DFT results

In experiments on URh2Si2 (I4/mmm), the ordered moment is 1.96 μB (for U, at 4.2 K, by neutron diffraction, on a polycrystal). We ran r2SCAN on orthorhombic URh2Si2 in Fmmm and found that its density of states within about 0.4 eV of the Fermi energy is 0.568 states/eV per atom and its highest spin moment of any atom is 2.227 Bohr magnetons.